Calculated properties

## ordered Na2SnSe1.5S0.5Te in #1
DFT-PBEsol results
mean electron effective mass: 0.33 electron masses

## Ti3Cu4 in #139, ε_[001] = +0.5%, uniaxial
DFT-r2SCAN results
lattice constant a: 3.109 Å
lattice constant c: 19.88 Å
density: 6.877 g/cm³
mean distance to the nearest neighbour: 2.573 Å
shortest distance from Cu to its first shell of neighbours: 2.535 Å
longest distance from Cu to its first shell of neighbours: 3.109 Å
measured: unstrained Ti3Cu4 (tetragonal, I4/mmm): a = 3.13, c = 19.94 Å

## HfGaGe in #74
DFT-PBEsol results
formation energy: -0.18 eV per atom

## ordered Hf0.5Ti0.5Mo3 in #65
DFT-PBEsol results
volume: 15.8 Å³ per atom

## FeNi7 in #225
PBEsol+DMFT results
largest lasting moment of a d shell in the paramagnet: 2.650 μB
largest instantaneous moment of a d shell: 2.849 μB

## ZrTa3Ge2 in #42
DFT-HSE06 results
density of states within about 0.2 eV of the Fermi level: 0.448 states/eV per atom

## ordered GaP0.2As0.2Sb0.6 in #160, ε_[11-20] = +1%, uniaxial
DFT-PBEsol results
calculated band gap: 0.00 eV

## TaNbWMo3 in Pm, on the lattice of TaNbWRu3
DFT-PBEsol results
density of states within about 0.2 eV of the Fermi level: 0.506 states/eV per atom
Drude plasma energy (mean over directions): 7.934 eV
resistivity times mean free path, ρλ (mean over directions): 7.081 10⁻¹⁶ Ω m²

## SiGe in P-3m1, -1.5% biaxial strain in the (0001) plane
DFT-PBEsol results
volume: 20.7 Å³ per atom

## Pb4SnTe5 in I4/mmm
GFN1-xTB (tight binding) results
lowest optical phonon at the zone centre (negative if imaginary): 21.59 cm⁻¹

## TaNiB4 in #65
DFT (LDA) results
density of states within about 0.4 eV of the Fermi level: 0.350 states/eV per atom

## NbW5Ta2 in #139, at the lattice parameters of NbW5Mo2
DFT-r2SCAN results
resistivity from phonons at 300 K (in the basal plane): 3.657 μΩ cm
resistivity from phonons at 300 K (along c): 3.625 μΩ cm
electron-phonon coupling constant λ: 0.195
electrons' mean free path at 300 K: 24.05 nm

## zinc-blende BeSe in F-43m
DSH results
calculated smallest direct gap: 5.875 eV
measured: smallest direct gap = 5.5 eV (zincblende, direct gap at zone centre)

## Heusler Co2MnGa in Fm-3m, +3% uniaxial strain along [111]
DFT-HSE06 results
calculated band gap: 0.00 eV
measured: unstrained Co2MnGa (L2_1 full Heusler, Fm-3m): band gap = 0 eV (metallic, no gap)

## ordered InSbS1.5Se1.5 in #160
DD-RSH-CAM results
calculated smallest direct gap: 1.415 eV

## LaIrGe in #194
HSE03+SOC results
calculated band gap: 0.00 eV
measured: LaIrGe (tI12 (LaPtSi), I41md): band gap = 0 eV (a metal, no gap)

## eta-AuSn4 in #68, ε_[100] = +0.8%, uniaxial
MVS results
density of states within about 0.2 eV of the Fermi level: 0.373 states/eV per atom

## beta1-Cu3Al, under biaxial strain of +1% in the (111) plane
PET-OMat-S (machine-learned potential) results
remark: without LO-TO splitting
highest zone-center phonon frequency: 288 cm⁻¹

## ordered AlAs0.25Sb0.75 in #156
WC results
remark: doubtful: the gap is so narrow that the bands may be inverted
mean electron effective mass: 0.10 electron masses

## ordered Mg0.5Cd0.5Se in #160
RPA@r²SCAN results
formation energy: -1.12 eV per atom

## L12 TiCo3 in Pm-3m, -1.5% biaxial strain in the (001) plane
WC results
density of states within about 0.2 eV of the Fermi level: 1.142 states/eV per atom
mean Fermi velocity: 2.372 10⁵ m/s
spin polarisation near the Fermi level: -75.36 %
largest spin moment on one atom: 1.162 μB

## Y4HfZrN6 in C2/m
r²SCAN+SOC results
formation energy: -1.97 eV per atom

## wurtzite InAs in #186, under biaxial strain of -4.5% in the (0001) plane
DFT (LDA) results
energy relative to the unstrained cell: 47.52 meV/atom
mean in-plane stress, positive in tension: -6.494 GPa

## Rh3Cu6In2Sn in #12
DFT-r2SCAN results
density of states within about 0.4 eV of the Fermi level: 0.292 states/eV per atom
highest zone-centre vibration of the computed cell: 236.1 cm⁻¹
energy of mixing from RhCu2In and RhCu2Sn in the P4/mmm structure: -8.718 meV/atom